Compound	Symmetry	Case	Method	Remark	Result	experimental value
CaPt3P	I4mm	-	DFT-r2SCAN	-	density of states within about 0.2 eV of the Fermi energy 0.579 states/eV per atom; isotropically averaged Drude plasma energy 3.960 eV; intraband plasma frequency ω_p (E ∥ ab) 3.466 eV; ħω_p,c 4.798 eV; ρ_0λ averaged over transport directions 13.02 10⁻¹⁶ Ω m²; ab-plane ρ × λ 16.97 10⁻¹⁶ Ω m²	-
GeMnSr	P4/nmm	[001] axis strained by +2%, remaining dimensions unchanged	AM05	-	density of states within about 0.2 eV of the Fermi energy 0.645 states/eV per atom; near-E_F spin polarization -34.77 %; largest local magnetic moment (spin contribution) 2.257 Bohr magnetons	unstrained GeMnSr (P4/nmm): ordered moment = 3.29 μB (for Mn, at a low temperature, by neutron diffraction)
Pt5Au	P4/mmm	at 10 GPa	DFT-HSE06	-	density of states within about 0.2 eV of the Fermi energy 0.652 states/eV per atom	-
1T-TiTe2	P-3m1	on the lattice of TaTe2	DFT (LDA)	-	density of states within about 0.2 eV of the Fermi energy 0.512 states/eV per atom; mean magnitude of the group velocity on the Fermi surface 4.685 10⁵ m/s	-
AuGeYZn2	I4mm	-	AM05	-	density of states within about 0.2 eV of the Fermi energy 0.302 states/eV per atom	-
CaCu2ScTa	I-4m2	-	DFT-r2SCAN	doubtful: two programs disagree under PBEsol	density of states within about 0.2 eV of the Fermi energy 1.229 states/eV per atom; isotropically averaged Drude plasma energy 2.210 eV; intraband plasma frequency ω_p (E ∥ ab) 2.266 eV; ħω_p,c 2.095 eV; ρ_0λ averaged over transport directions 21.11 10⁻¹⁶ Ω m²; ab-plane ρ × λ 21.25 10⁻¹⁶ Ω m²	-
CdLaSn	P63/mmc	-	DFT-r2SCAN	-	density of states within about 0.2 eV of the Fermi energy 0.637 states/eV per atom; isotropically averaged Drude plasma energy 3.253 eV; intraband plasma frequency ω_p (E ∥ ab) 2.888 eV; ħω_p,c 3.882 eV; ρ_0λ averaged over transport directions 20.95 10⁻¹⁶ Ω m²; ab-plane ρ × λ 28.90 10⁻¹⁶ Ω m²	-
Ga3InSb5Ti	R3m	-	DFT-r2SCAN	-	density of states within about 0.2 eV of the Fermi energy 0.247 states/eV per atom; near-E_F spin polarization 91.51 %; largest local magnetic moment (spin contribution) 0.969 Bohr magnetons	-
Ge3SiSn4	Pmm2	+4.5% [001]/[100] shear strain	DFT-r2SCAN	-	density of states within about 0.2 eV of the Fermi energy 0.077 states/eV per atom; strain energy 6.915 meV per atom; shear stress τ 1.744 GPa	-
BaCd2SrZn2	P-3m1	-	WC	doubtful	density of states within about 0.2 eV of the Fermi energy 0.770 states/eV per atom	-
SeTeTi	P-3m1	-	HSEsol	-	density of states within about 0.2 eV of the Fermi energy 0.293 states/eV per atom	-
AuCu2PdPt	Cm	under 10 GPa	DFT-r2SCAN	-	density of states within about 0.2 eV of the Fermi energy 0.377 states/eV per atom	-
Al3Ti2	Fdd2	-	DFT-r2SCAN	-	density of states within about 0.2 eV of the Fermi energy 0.528 states/eV per atom	-
Ca2Rh	I4/mmm	-	optB88-vdW	-	density of states within about 0.2 eV of the Fermi energy 0.551 states/eV per atom; mean magnitude of the group velocity on the Fermi surface 5.452 10⁵ m/s; isotropically averaged Drude plasma energy 4.629 eV; intraband plasma frequency ω_p (E ∥ ab) 4.577 eV; ħω_p,c 4.732 eV; ρ_0λ averaged over transport directions 15.34 10⁻¹⁶ Ω m²	-
CGaW2	P63/mmc	under 1.5 GPa	DFT-HSE06	-	density of states within about 0.2 eV of the Fermi energy 0.418 states/eV per atom	-
Cu5Rh	R32	-	DFT-PBEsol	-	density of states within about 0.2 eV of the Fermi energy 0.467 states/eV per atom; G_H 59.23 GPa; aggregate Young's modulus Y (VRH) 160.5 GPa; second-order elastic constant C11 277.7 GPa; second-order elastic constant C12 163.0 GPa; second-order elastic constant C13 117.0 GPa	-
CoPtW	Imm2	-	r²SCAN+SOC	-	density of states within about 0.2 eV of the Fermi energy 0.739 states/eV per atom	-
RuSn2	I4/mcm	-1% biaxial strain in the (110) plane	DFT-r2SCAN	-	density of states within about 0.2 eV of the Fermi energy 0.610 states/eV per atom; strain energy 3.175 meV per atom; average in-plane stress (tensile positive) -2.632 GPa	-
molybdenum mononitride (MoN)	P63/mmc	+1% axial strain in the [0001] direction	vdW-DF3-opt1	-	density of states within about 0.2 eV of the Fermi energy 0.384 states/eV per atom; strain energy 1.961 meV per atom; stress along the uniaxial loading direction (positive for tension) 6.606 GPa	-
TaTiSiC3	P3m1	-	DFT-PBEsol	-	density of states within about 0.2 eV of the Fermi energy 0.360 states/eV per atom; G_H 62.49 GPa; aggregate Young's modulus Y (VRH) 169.4 GPa; second-order elastic constant C11 330.4 GPa; second-order elastic constant C12 127.3 GPa; second-order elastic constant C13 121.9 GPa	-
Ga3LaRh	I4mm	same cell size and shape as LaRhSi3	DFT-r2SCAN	-	density of states within about 0.2 eV of the Fermi energy 0.520 states/eV per atom	-
ScSi2Ti2	P4/mbm	-	DFT-HSE06	-	density of states within about 0.2 eV of the Fermi energy 0.757 states/eV per atom	-
CaMg3	P63/mmc	-	DFT-PBEsol	-	density of states within about 0.2 eV of the Fermi energy 0.565 states/eV per atom	-
Hf2Se4TaTe2	P3m1	-	HSE06+D3(BJ)	-	density of states within about 0.2 eV of the Fermi energy 0.297 states/eV per atom; G_H 32.56 GPa; aggregate Young's modulus Y (VRH) 77.99 GPa; second-order elastic constant C11 113.6 GPa; second-order elastic constant C12 20.26 GPa; second-order elastic constant C13 16.20 GPa	-
A15 AuTa3	-	-0.5% equibiaxial strain in (001)	DFT-PBEsol	-	density of states within about 0.2 eV of the Fermi energy 1.461 states/eV per atom; strain energy 1.207 meV per atom; average in-plane stress (tensile positive) -2.357 GPa	-
AgSb2Ti6	P-62m	-	DFT-HSE06	-	density of states within about 0.2 eV of the Fermi energy 0.593 states/eV per atom	-
AgIn2NiBiSb	C2	at 4 GPa	GAM	-	density of states within about 0.2 eV of the Fermi energy 0.484 states/eV per atom	-
CNNb2W2	P3m1	-	DFT-HSE06	-	density of states within about 0.2 eV of the Fermi energy 0.377 states/eV per atom; G_H 146.5 GPa; aggregate Young's modulus Y (VRH) 376.7 GPa; second-order elastic constant C11 500.1 GPa; second-order elastic constant C12 152.0 GPa; second-order elastic constant C13 206.6 GPa	-
AgZn2Zr3	P4/mmm	-	DFT-HSE06	-	density of states within about 0.2 eV of the Fermi energy 0.574 states/eV per atom	-
CuScSi	P63/mmc	+1.6% equibiaxial strain in (0001)	rSCAN	-	density of states within about 0.2 eV of the Fermi energy 0.389 states/eV per atom; strain energy 5.942 meV per atom; average in-plane stress (tensile positive) 3.842 GPa	-
BiCuSn	P63mc	under 1 GPa	DFT-HSE06	doubtful: it relaxed to a cell whose proportions differ from the given one's by over 8%	density of states within about 0.2 eV of the Fermi energy 0.347 states/eV per atom	-
C2PSiV4	P-6m2	-	r²SCAN+D3(BJ)-ATM	-	density of states within about 0.2 eV of the Fermi energy 0.522 states/eV per atom	-